DFT results

S₂Se₂Te₃Y₄ [C2] by r2SCAN+D3(BJ)-ATM => electron band mass 0.47 mₑ
CoNiZr₄ [I422] by HSE06 => D(E) averaged from about 0.4 eV below to about 0.4 eV above EF 0.814 states/eV per atom, maximum phonon frequency at Γ (simulation cell) 203.4 1/cm, mixing enthalpy with respect to I4/mcm Zr₂Co and I4/mcm Zr₂Ni 12.50 meV atom⁻¹
β-tungsten monoboride, uniaxial [010] strain of -1.2% by r2SCAN+rVV10 => D(E) averaged from about 0.2 eV below to about 0.2 eV above EF 0.362 states/eV per atom, mean magnitude of the group velocity on the Fermi surface 7.144 10⁵ m/s
CsSbTe2 [R-3m] by PET-OMAD-S+D3(BJ) (machine-learned potential) => elastic stiffness constant C44 23.75 GPa, Poisson's ratio (Hill) 0.290, longitudinal wave velocity of the polycrystalline aggregate 3.008 km/s, polycrystalline transverse sound velocity 1.635 km/s, Debye temperature ΘD from the average sound velocity 164.3 K
wolframite indium tantalate by r2SCAN+D3(BJ)-ATM => mean atomic volume 12.0 Å³/atom [experiment: volume = 11.98 Å³/atom (diffraction)]
Na₂O₆OsSr [Fm3̄m] by SevenNet-l3i5+D3(BJ) (machine-learned potential) => lowest zone-center optical phonon frequency (negative if imaginary) -148.9 1/cm
Co₂VZr₃ [Fmm2] by r2SCAN => calculated bandgap energy 0.00 eV
ZrZnGa2 [P4/mmm] by HSE06 (remark: without LO-TO splitting) => highest Γ-point phonon frequency 241 1/cm